Calculated properties

Crystal	Space group	System	Theory	Remark	Result	experiment
Mo4S4SeTe3	P3m1, no. 156	+0.5% isotropic strain within the (0001) plane	rev-vdW-DF2	-	lattice parameter a 3.337 angstrom; length of lattice vector c 26.08 angstrom; ρ 6.430 g/cm³; ⟨dNN⟩ 2.514 angstrom; shortest S–X distance (X in the first shell) 2.428 angstrom; maximum first-shell bond length around sulfur 2.441 angstrom	-
TaNbV2N4	Pm, no. 6	under uniaxial strain of +0.75% in the [100] direction	PBE	-	lattice parameter a 7.493 angstrom; unit-cell edge length b 2.867 angstrom; length of lattice vector c 7.425 angstrom; ρ 9.044 g/cm³; ⟨dNN⟩ 2.116 angstrom; shortest V–X distance (X in the first shell) 2.062 angstrom	-
beta-tin-type indium(III) antimonide	I-4m2, no. 119	-0.5% isotropic strain within the (001) plane	r²SCAN	-	lattice parameter a 5.824 angstrom; length of lattice vector c 3.234 angstrom; ρ 7.164 g/cm³; ⟨dNN⟩ 3.022 angstrom; shortest Sb–X distance (X in the first shell) 3.022 angstrom; maximum first-shell bond length around antimony 3.234 angstrom	unstrained InSb (zincblende, F-43m): density = 5774 kg/m³ (300 K)
MgCdS2	R3m	+1% biaxial strain in the (0001) plane	PBEsol	-	lattice parameter a 4.106 angstrom; length of lattice vector c 19.65 angstrom; ρ 3.488 g/cm³; ⟨dNN⟩ 2.472 angstrom; shortest Mg–X distance (X in the first shell) 2.445 angstrom; maximum first-shell bond length around magnesium 2.474 angstrom	-
Zr2MoRu3Si3	Amm2	+0.75% biaxial strain in the (001) plane	r²SCAN	-	lattice parameter a 3.749 angstrom; unit-cell edge length b 11.06 angstrom; length of lattice vector c 6.654 angstrom; ρ 8.014 g/cm³; ⟨dNN⟩ 2.530 angstrom; shortest Si–X distance (X in the first shell) 2.405 angstrom	-
Y6ScInN8	R-3m	-	PBE	-	lattice parameter a 3.430 angstrom; length of lattice vector c 66.47 angstrom; ρ 5.921 g/cm³; ⟨dNN⟩ 2.408 angstrom	-
TiSiO4	P63mc	-0.5% biaxial strain in the (0001) plane	PBEsol	-	lattice parameter a 5.581 angstrom; length of lattice vector c 9.199 angstrom; ρ 1.873 g/cm³; ⟨dNN⟩ 1.659 angstrom; shortest O–X distance (X in the first shell) 1.632 angstrom; maximum first-shell bond length around oxygen 1.802 angstrom	-
Sn2CO6	C222, no. 21	at p = 12 GPa	PBE	-	lattice parameter a 4.112 angstrom; unit-cell edge length b 8.947 angstrom; length of lattice vector c 6.547 angstrom; ρ 4.763 g/cm³; ⟨dNN⟩ 1.622 angstrom; shortest C–X distance (X in the first shell) 1.375 angstrom	-
post-perovskite calcium iridate	-	-	PBEsol	-	lattice parameter a 3.174 angstrom; unit-cell edge length b 9.682 angstrom; length of lattice vector c 7.258 angstrom; ρ 8.347 g/cm³; ⟨dNN⟩ 2.063 angstrom; shortest O–X distance (X in the first shell) 1.966 angstrom	a = 3.146, b = 9.864, c = 7.299 Å (powder X-ray diffraction, on the paper's own axes)
Hf2TiS3Se3	Cm, no. 8	-0.75% isotropic strain within the (001) plane	r2SCAN+D3(BJ)	-	lattice parameter a 18.67 angstrom; unit-cell edge length b 3.593 angstrom; length of lattice vector c 6.013 angstrom; ρ 6.077 g/cm³; ⟨dNN⟩ 2.517 angstrom; shortest Hf–X distance (X in the first shell) 2.515 angstrom	-
cubic barium tin oxide	-	+3% isotropic strain within the (111) plane	r²SCAN	-	lattice parameter a 4.197 angstrom; ρ 6.840 g/cm³; ⟨dNN⟩ 2.263 angstrom; shortest Sn–X distance (X in the first shell) 2.098 angstrom; maximum first-shell bond length around tin 2.098 angstrom; strain perpendicular to the (111) plane -1.627 %	unstrained BaSnO3 (cubic perovskite, Pm-3m): a = 4.116 Å; unstrained BaSnO3 (cubic, Pm-3m): density = 7.24 g/cm³ (298 K)
ordered CoGa0.5Al0.5	P4/mmm, no. 123	-1% isotropic strain within the (110) plane	PBE	-	lattice parameter a 2.871 angstrom; length of lattice vector c 5.684 angstrom; ρ 7.606 g/cm³; ⟨dNN⟩ 2.462 angstrom; shortest Co–X distance (X in the first shell) 2.460 angstrom; maximum first-shell bond length around cobalt 2.496 angstrom	-
S	P3121	-	PBE+D3(BJ)	doubtful	lattice parameter a 4.327 angstrom	-
CoPbGe2O7	Cmcm, no. 63	-	PBE+U	-	lattice parameter a 5.461 angstrom; unit-cell edge length b 15.91 angstrom; length of lattice vector c 7.435 angstrom	-
Lu4CoSn8	Pmm2, no. 25	-	r²SCAN	-	lattice parameter a 4.340 angstrom; unit-cell edge length b 4.354 angstrom; length of lattice vector c 16.44 angstrom; ρ 9.131 g/cm³; ⟨dNN⟩ 2.879 angstrom; shortest Sn–X distance (X in the first shell) 2.416 angstrom	-
GeSi2O6	C222	+1% uniaxial strain along [001]	PBEsol	-	lattice parameter a 5.124 angstrom; unit-cell edge length b 9.004 angstrom; length of lattice vector c 5.725 angstrom; ρ 2.826 g/cm³; ⟨dNN⟩ 1.631 angstrom; shortest O–X distance (X in the first shell) 1.616 angstrom	-
TiTa2Co9	P4/mmm, no. 123	at p = 7.5 GPa	PBEsol	-	lattice parameter a 3.538 angstrom; length of lattice vector c 10.59 angstrom; ρ 11.78 g/cm³; ⟨dNN⟩ 2.484 angstrom; shortest Ta–X distance (X in the first shell) 2.502 angstrom; maximum first-shell bond length around tantalum 2.521 angstrom	-
SnSi4	R3m	-	PBEsol	-	lattice parameter a 3.993 angstrom; length of lattice vector c 49.16 angstrom; ρ 3.391 g/cm³; ⟨dNN⟩ 2.394 angstrom	-
Na2FeVF7	Ima2, no. 46	-	PBE+U	-	lattice parameter a 10.68 angstrom; unit-cell edge length b 7.691 angstrom; length of lattice vector c 7.377 angstrom	-
ZrHfGe2Si2	C2	-0.75% uniaxial strain along [001]	PBEsol	-	lattice parameter a 5.107 angstrom; unit-cell edge length b 8.716 angstrom; length of lattice vector c 5.135 angstrom; ρ 7.847 g/cm³; ⟨dNN⟩ 2.662 angstrom; shortest Si–X distance (X in the first shell) 2.645 angstrom	-
Hf2Zr3O10	R-3m	-	PBE	-	lattice parameter a 3.606 angstrom; length of lattice vector c 44.17 angstrom; ρ 7.918 g/cm³; ⟨dNN⟩ 2.200 angstrom; shortest Zr–X distance (X in the first shell) 2.211 angstrom; maximum first-shell bond length around zirconium 2.225 angstrom	-
La2ScTiO6	P4/mmm, no. 123	at p = 6 GPa	PBE	-	lattice parameter a 5.614 angstrom; length of lattice vector c 3.977 angstrom; ρ 6.181 g/cm³; ⟨dNN⟩ 2.127 angstrom; shortest O–X distance (X in the first shell) 1.938 angstrom; maximum first-shell bond length around oxygen 2.032 angstrom	-
C15 YFe2	-	-1.5% isotropic strain within the (111) plane	PBE	-	lattice parameter a 7.232 angstrom; ρ 7.048 g/cm³; ⟨dNN⟩ 2.688 angstrom; shortest Y–X distance (X in the first shell) 2.975 angstrom; maximum first-shell bond length around yttrium 3.167 angstrom; strain perpendicular to the (111) plane 1.267 %	unstrained YFe2 (Laves phase, Fd-3m): a = 7.357 Å (X-ray powder diffraction)
Tl4Ga4SSe7	P3m1, no. 156	at p = 2 GPa	PBE+D3(BJ)	-	lattice parameter a 3.874 angstrom; length of lattice vector c 31.28 angstrom; ρ 6.869 g/cm³; ⟨dNN⟩ 2.558 angstrom; mean Tl-site bond distance (CN = 4) 2.670 angstrom	-
ordered Sn0.2Si0.3Ge0.5	C2, no. 5	-	PBEsol	-	lattice parameter a 12.82 angstrom; unit-cell edge length b 5.760 angstrom; length of lattice vector c 9.070 angstrom; ρ 4.782 g/cm³; ⟨dNN⟩ 2.446 angstrom; cell angle beta (conventional cell) 134.7 °	-
rock-salt ytterbium(II) sulfide	-	-	PBE	doubtful	lattice parameter a 5.651 angstrom; ⟨dNN⟩ 2.826 angstrom	a = 5.691 Å
NiAs-type nickel monotelluride	-	under uniaxial strain of -3% in the [0001] direction	PBEsol	-	lattice parameter a 4.008 angstrom; length of lattice vector c 5.025 angstrom; ρ 8.850 g/cm³; ⟨dNN⟩ 2.573 angstrom; shortest Te–X distance (X in the first shell) 2.633 angstrom; maximum first-shell bond length around tellurium 2.633 angstrom	unstrained NiTe (NiAs type, P63/mmc): density = 8.08 g/cm³ (powder, pycnometry); unstrained NiTe (P63/mmc): a = 3.941, c = 5.363 Å (room-temperature powder XRD)
Hf5ZrN6	P2/m, no. 10	+1% isotropic strain within the (001) plane	r²SCAN	-	lattice parameter a 5.599 angstrom; unit-cell edge length b 3.228 angstrom; length of lattice vector c 7.779 angstrom; ρ 12.61 g/cm³; ⟨dNN⟩ 2.252 angstrom; shortest Zr–X distance (X in the first shell) 2.315 angstrom	-
ordered Na0.5Li0.5Cl	P4/mmm, no. 123	-3% isotropic strain within the (001) plane	PBE	-	lattice parameter a 3.747 angstrom; length of lattice vector c 5.563 angstrom; ρ 2.144 g/cm³; ⟨dNN⟩ 2.650 angstrom; shortest Li–X distance (X in the first shell) 2.650 angstrom; maximum first-shell bond length around lithium 2.782 angstrom	-
Tl2CrO3	Cmcm, no. 63	-	PBE+U	-	lattice parameter a 9.909 angstrom; unit-cell edge length b 12.47 angstrom; length of lattice vector c 3.980 angstrom	-
SrTiPt2Ga2	Imm2, no. 44	at p = 0.5 GPa	PBE	-	lattice parameter a 3.793 angstrom; unit-cell edge length b 8.575 angstrom; length of lattice vector c 7.359 angstrom; ρ 9.228 g/cm³; ⟨dNN⟩ 2.683 angstrom; shortest Sr–X distance (X in the first shell) 3.137 angstrom	-
In2NP	P3m1, no. 156	-	PBEsol	-	lattice parameter a 3.818 angstrom; length of lattice vector c 6.378 angstrom; ρ 5.663 g/cm³; ⟨dNN⟩ 2.266 angstrom; shortest P–X distance (X in the first shell) 2.458 angstrom; maximum first-shell bond length around phosphorus 2.550 angstrom	-